β-InSe (No. 194), two-dimensional crystal, 1L; PBE+D3; E_vac − E_CBM: 4.2 eV [experiment: InSe (layered, R3m): electron affinity = 4.45 eV (few layers)]
MgBeO2 (P3m1), (11-20) surface, 7.5 Å film; LDA; E_vac − E_CBM: 2.3 eV
(001)-oriented Ruddlesden-Popper Ba₂PbO₄ surface, 19.9 Å thick film; PBE+D3; E_vac − E_CBM: 2.6 eV
HfSnSe₂S₂, two-dimensional crystal; LAK; E_vac − E_CBM: 6.1 eV